Computed values

AgIn$_3$ (space group #187) by PET-OMat-S (machine-learned potential) -> V/N 24.8 Å³/atom
CuAl$_5$ (space group #123) by DFT-r2SCAN -> V/N 15.0 Å³/atom
Li$_3$In$_2$ (space group #166) by DFT-PBEsol -> V/N 18.4 Å³/atom; vs experiment: volume = 19.18 Å³/atom (diffraction)
Na$_2$HgO$_2$ (space group #139) by PBE0@PBE -> calculated minimum direct band gap 3.965 eV
tr3-CaSi$_2$ by DFT-PBEsol (remark: without LO-TO splitting) -> top zone-centre optical mode 419 cm^-1; vs experiment: CaSi2 (layered Zintl phase, R-3m): highest zone-centre phonon = 415 cm⁻¹ (powder, Raman spectroscopy)
TiMo$_2$ (space group #139) by DFT-r2SCAN -> lowest zone-centre optic mode frequency (negative when imaginary) 222.0 cm^-1
antifluorite Li$_2$Se (space group #225) by PW91 -> V/N 18.7 Å³/atom; vs experiment: volume = 18.05 Å³/atom (diffraction)
LaIn$_3$ (space group #221) by DFT-PBE -> V/N 27.3 Å³/atom
antifluorite Na$_2$Se, under biaxial strain of +2% in the (110) plane by PBEsol on HSE06 bands with spin–orbit coupling -> spherically averaged electron mobility μ$_n$ (300 K) 93.48 cm² V⁻¹ s⁻¹, μ$_n$ (∥ strain plane, avg., 300 K) 93.11 cm² V⁻¹ s⁻¹, 300 K electron mobility, perpendicular to the plane of strain 94.22 cm² V⁻¹ s⁻¹
Bi$_2$O$_2$Se (space group #139), under biaxial strain of +2.25% in the (001) plane by DFT-PBEsol (remark: without LO-TO splitting) -> top zone-centre optical mode 406 cm^-1
Mg3As2 (space group C2/m) by HSE06@PBE -> calculated energy band gap 1.48 eV; vs experiment: Mg3As2 (cubic, Ia-3): band gap = 2.6 eV
cubic BAs, (001)-plane biaxial strain: +3%, cell clamped out of plane by DFT-PBEsol -> CBM effective mass 0.30 m_e
VWSi$_4$ (space group #65) by PET-OMat-S (machine-learned potential) -> lowest zone-centre optic mode frequency (negative when imaginary) 174.5 cm^-1
CdHgSSe (space group P3m1) by DFT-PBEsol (remark: without LO-TO splitting) -> top zone-centre optical mode 250 cm^-1
ZrB2 (space group P6/mmm), on the lattice of TiB2 by DFT-PBEsol -> phonon-limited in-plane resistivity ρ$_{ab}$ at 300 K 2.424 μΩ-cm, phonon resistivity ρ$_{ph}$ parallel to c at T = 300 K 3.160 μΩ-cm, electron-phonon coupling strength λ 0.096, electron mean free path (EMFP) at 300 K 86.42 nm; vs experiment: unstrained ZrB2 (AlB2-type hexagonal, P6/mmm): resistivity = 10 μΩ cm (ceramic, 300 K, four-probe ac resistivity); unstrained ZrB2 (hexagonal, P6/mmm): resistivity = 9.2 μΩ cm
rock-salt SnSe (space group #225) by DFT-PBE -> V/N 27.6 Å³/atom; vs experiment: volume = 27.27 Å³/atom (diffraction)
Ga2PAs (space group P3m1) by DFT-PBEsol -> V/N 21.3 Å³/atom
TiSi$_2$C$_3$ (space group #156) by DFT-PBEsol (remark: doubtful) -> static dielectric constant 16.9
Nb (space group #229) by DFT-PBE -> average DOS within approximately ±0.2 eV of the Fermi level 1.494 states/eV per atom, Fermi-surface average of v$_F$ 5.660 10⁵ m/s, Hill shear modulus 22.12 GPa, Young's modulus (Voigt–Reuss–Hill average) 63.60 GPa, elastic stiffness constant C$_{11}$ 238.1 GPa, elastic stiffness constant C$_{12}$ 135.0 GPa; vs experiment: shear modulus = 37.5 GPa (bcc, polycrystal, 298 K), Young's modulus = 103 GPa (bcc, 298 K), C11 = 253 GPa (bcc), C12 = 133.19 GPa (bcc, single crystal)
ordered CdS$_{0.5}$Te$_{0.5}$ (space group #115) by DFT-PBEsol -> B$_0$ 50 GPa
Mg2H3F (space group Imma) by DFT-PBEsol -> V/N 10.3 Å³/atom
Lu$_2$Si$_2$O$_7$ (space group #12) by DFT-PBEsol -> V/N 12.6 Å³/atom; vs experiment: volume = 12.51 Å³/atom (293 K, diffraction)
TiMoN$_2$ (space group #44) by PET-MAD-S 1.6 (machine-learned potential) -> B$_0$ 255 GPa
zinc-blende GaAs, under biaxial strain of +1.5% in the (001) plane by PET-MAD-S 1.6+D3(BJ) (machine-learned potential) -> total energy per atom referenced to zero strain 3.123 meV per atom, mean in-plane stress (negative in compression) 1.496 GPa
Ba2MgWSe6 (space group Fm-3m) by DFT-r2SCAN -> V/N 26.7 Å³/atom
HfTaC2 (space group P4/nmm) by PET-OMAD-S (machine-learned potential) (remark: without LO-TO splitting) -> top zone-centre optical mode 656 cm^-1
LiAlGe (space group I41md) by DFT-PBEsol -> c-axis resistivity scaling figure of merit (ρ$_{0λ}$) 25.49 10⁻¹⁶ Ω m²
delta-AuSn (space group P63/mmc), at 2 GPa by DFT-PBEsol -> resistivity–mean free path product in the basal plane 10.21 10⁻¹⁶ Ω m², c-axis resistivity scaling figure of merit (ρ$_{0λ}$) 11.88 10⁻¹⁶ Ω m²
delafossite CuAlO$_2$ (space group #166), under biaxial strain of -1% in the (0001) plane by DFT-PBEsol -> cell parameter a 2.822 Å, cell parameter along the c axis 16.98 Å, crystal density 5.211 g/cm^3, mean distance to the closest neighbouring atom 1.867 Å, shortest Al–neighbor distance in the first coordination shell 1.898 Å, distance from aluminum to the furthest atom in its first coordination sphere 1.898 Å; vs experiment: unstrained CuAlO2 (delafossite, R-3m): a = 2.858, c = 16.958 Å; unstrained CuAlO2 (rhombohedral, R-3m): density = 5.104 g/cm³ (X-ray)
Sr$_2$PbO$_3$ (space group #71) by DFT-PBEsol -> lowest zone-centre optic mode frequency (negative when imaginary) -158.7 cm^-1
wurtzite InN (space group P63mc), +3% biaxial strain in the (0001) plane, other dimensions held by r2SCANh -> calculated minimum direct band gap 0.446 eV; vs experiment: unstrained InN (P63mc): band gap = 0.7 eV (approximate)
ZrCl$_2$ (space group #225) by DFT-r2SCAN -> average DOS within approximately ±0.2 eV of the Fermi level 1.892 states/eV per atom, Fermi-surface average of v$_F$ 1.384 10⁵ m/s, unscreened plasma energy averaged over polarisation directions 2.476 eV, ⟨ρλ⟩ (orientational average) 10.98 10⁻¹⁶ Ω m²